Simulation summary

hybrid DFT (HSE06) predicts that MnCoSn (Cmcm) (remark: doubtful: it relaxed to a cell whose proportions differ from the given one's by over 8%) has a calculated band-gap energy of 0.0 eV.
HSEsol predicts that Re2AlGaSi2 (P4mm) has a calculated band-gap energy of 0.9 eV.
hybrid DFT (HSE06) gives VZnHgGa (Pmmm) a calculated band-gap energy of 0.0 eV.
Experimentally, unstrained PtSn4 (orthorhombic PtSn4 type, Ccce) has a band gap of 0 eV (metallic, no gap). MS-PBEl gives PtSn4 (Ccce) (uniaxially strained by -0.5% along [100]) a calculated band-gap energy of 0.0 eV.
hybrid DFT (HSE06) gives Fe2InSi (P4/mmm) (magnetic moments reversed on every other (100) plane) a calculated band-gap energy of 0.0 eV.
hybrid DFT (HSE06) gives BeZnSi2P4 (Aem2) a calculated band-gap energy of 0.7 eV.
vdW-DF-C09 predicts that PbLaAlS4 (P21/m) has a calculated band-gap energy of 2.0 eV.
hybrid DFT (HSE06) predicts that MgCdHg4Se2Te4 (C2) has a calculated band-gap energy of 2.1 eV.